Computed values

Formula & Space group & System & Method & Result & experiment \\
\hline
SnGeTe$_{2}$ & R3m & - & hybrid DFT (HSE06) & calculated band gap E$_{g}$ 0.57 eV & - \\
FeCa$_{6}$N$_{5}$ & Pbcm & - & DFT (r2SCAN) & magnetic moment 0.00 Bohr magnetons per atom & - \\
ThBiLaO$_{2}$ & I4mm & temperature: 300 & Boltzmann equation in PET-MAD, on a structure that the potential relaxed and DFT didn't & relative coherence contribution to the lattice thermal conductivity at 300 K (BTE, machine-learned potential) 1.00 %; relative contribution of four-phonon processes to the scattering of heat-carrying modes at 300 K, from the Boltzmann transport equation with a machine-learned potential 11.0 %; MFP below which phonons contribute 50% of κ$_{lat}$ at 300 K (ML potential, BTE) 28.1 nm; lattice thermal conductivity κ$_{a}$ at 300 K (Boltzmann transport, ML potential) 8.72 W/m·K; BTE-calculated LTC along the b axis at 300 K using a machine-learning force field (MLFF) 8.72 W/m·K; κ$_{L}$ along c at 300 K (MLIP-BTE) 2.98 W/m·K & - \\
AlTi4Si2N8 & R3m & - & DFT (r2SCAN) & ρ × λ 19.3 10⁻¹⁶ Ω m²; resistivity × electron MFP, best axis 12.8 10⁻¹⁶ Ω m²; spin polarization P of the electric current (P < 0 for minority spin) 0.00 % & - \\
WBO$_{4}$ & I4$_{1}$/amd & - & DFT (r2SCAN) & compression modulus 281 GPa & - \\
MoV$_{7}$Nb$_{3}$Ti & R3m & spin-orbit: if heavy & anisotropic Eliashberg theory in r²SCAN & anisotropic Eliashberg T$_{c}$ (r2SCAN, with any spin-orbit correction) 8.8 K & - \\
Sn$_{2}$PdTl$_{2}$Cs$_{2}$Te$_{9}$ & Fmmm & temperature: 300 & r²SCAN+rVV10 & κ$_{ph}$ ∥ c (300 K, BTE, r2SCAN) 0.47 W/m·K & - \\
Pd$_{6}$Te & R$\bar{3}$m & - & DFT (r2SCAN) & bandwidth of hyperbolic dispersion 0.00 eV; C* (CIE L*C*h) 4; CIELAB lightness 81; CIELAB a* 2; b* (yellowness/blueness) 4; smallest principal value of ħω_p 3.97 eV & - \\
MnLaAsO$_{6}$ & P312 & - & DFT (r2SCAN) & mean atomic volume 12.2 Å3/atom & - \\
ZnGaAsS & Pmm2 & - & DFT (r2SCAN) & crystallographic density D$_{x}$ 4.71 g/cm3; energy relative to competing phases 109 meV/atom; cohesive energy per atom 3.14 eV atom⁻¹ & - \\
rock-salt DySb & - & - & r²SCAN+rVV10 & crystallographic density D$_{x}$ 8.06 g/cm3; energy relative to competing phases -293 meV/atom; DOS at the Fermi level 0.11 per eV per atom & - \\
Nb$_{2}$O$_{3}$F$_{3}$ & P$\bar{3}$m1 & - & r²SCAN+rVV10 & crystallographic density D$_{x}$ 3.57 g/cm3; energy relative to competing phases 40 meV/atom; cohesive energy per atom 6.20 eV atom⁻¹; DOS at the Fermi level 0.24 per eV per atom & - \\
V$_{3}$AlGa$_{2}$O$_{12}$ & P$\bar{1}$ & - & DFT (r2SCAN) & crystallographic density D$_{x}$ 4.92 g/cm3; energy relative to competing phases 45 meV/atom; cohesive energy per atom 5.65 eV atom⁻¹ & - \\
BiThSb & Pnma & - & r²SCAN+rVV10 & mean atomic volume 30.8 Å3/atom & - \\
Rb3Ca2VMo2O12 & C2 & - & DD-RSH-CAM with spin-orbit coupling & calculated band gap E$_{g}$ 6.76 eV & - \\
Nb$_{6}$Ba$_{3}$Si$_{4}$O$_{26}$ & P31m & - & DFT (r2SCAN) & mean atomic volume 14.1 Å3/atom & Nb6Ba3Si4O26 (P-62m): volume 14.19 Å³/atom (diffraction) \\
NbRu$_{2}$Ge & Fm$\bar{3}$m & - & DFT-PBEsol & mean atomic volume 14.4 Å3/atom & - \\
Tm$_{5}$S$_{7}$ & C2/m & (101) face & r²SCAN+rVV10 & work function 3.94 eV & - \\
Ni$_{3}$Mg$_{2}$O$_{8}$ & C2/m & temperature: 300, mass of: Mg, mass: 55.0 & Boltzmann equation in r²SCAN+U, with Mg's mass set to 55 & relative coherence contribution to the lattice thermal conductivity at 300 K (BTE, r2SCAN+U, mass of one element modified) 1.46 %; τ$_{4ph}$⁻¹/τ$_{tot}$⁻¹ of heat-carrying modes (300 K, BTE, r²SCAN+U, modified mass for one element) 5.3 %; phonon MFP at 50% κ$_{L}$ accumulation at 300 K from the r2SCAN+U BTE with the atomic mass of one element modified 68.3 nm; a-axis lattice thermal conductivity at 300 K (BTE, r2SCAN+U, atomic mass of one element modified) 14.92 W/m·K; κ$_{ph}$ along b (300 K, Peierls–Boltzmann equation, r²SCAN+U, mass substitution on one element) 21.40 W/m·K; κ$_{L}$ along c at 300 K (r2SCAN+U BTE, modified mass for one element) 22.34 W/m·K & - \\
Co$_{3}$Ge & Fm$\bar{3}$m & - & DFT (r2SCAN) & magnetic moment 1.11 Bohr magnetons per atom & - \\
Sn$_{3}$PbSe$_{4}$ & R3m & - & r²SCAN+rVV10 & crystallographic density D$_{x}$ 6.64 g/cm3; energy relative to competing phases 36 meV/atom; cohesive energy per atom 3.53 eV atom⁻¹ & - \\
GeO$_{2}$ & Pmn2$_{1}$ & temperature: 300 & hybrid DFT (HSE06) & BTE-predicted c-direction phonon thermal conductivity κ$_{ph}$ at 300 K in HSE06 21.38 W/m·K & GeO2 (P42/mnm): thermal conductivity 52.9 W/(m K) (film, 1100 nm, along c, 300 K, time-domain thermoreflectance) \\
WRbN$_{2}$ & Fd$\bar{3}$m & - & DFT (r2SCAN) & mean atomic volume 20.4 Å3/atom & - \\
NpWO6 & I4/m & - & r²SCAN+U & site magnetic moment (max.) 1.00 Bohr magnetons; volume magnetization μ$_{0M}$ 0.00 T; ferromagnetic stabilization energy relative to the lowest competing magnetic order -4 meV per magnetic atom & - \\
zinc-blende CuH & - & - & DFT (r2SCAN) & calculated Kane energy at the minimum direct band gap 4.83 eV & - \\
Ti$_{6}$CsGe$_{4}$Si$_{2}$Te$_{6}$ & Fmmm & - & DFT (r2SCAN) & heat of formation -0.71 eV atom⁻¹ & - \\
Zn$_{5}$MgAs$_{4}$ & I4$_{1}$cd & - & hybrid DFT (HSE06) & calculated minimum direct band gap 1.20 eV & - \\
Bi$_{2}$RbCs & P2$_{1}$/c & - & hybrid DFT (HSE06) & calculated band gap E$_{g}$ 0.69 eV & - \\
Ag$_{3}$Mn & Imma & (114) face & DFT (r2SCAN) & work function 4.40 eV & - \\
AlErCs$_{2}$O$_{4}$ & I$\bar{4}$ & - & PBE0 & mean atomic volume 20.0 Å3/atom & - \\
Ag$_{2}$Na$_{4}$O & P4/nmm & (001) face & DFT (r2SCAN) & work function 2.33 eV & - \\
Li$_{6}$RbSbO$_{6}$ & R$\bar{3}$m & - & DFT (r2SCAN) & heat of formation -2.01 eV atom⁻¹ & - \\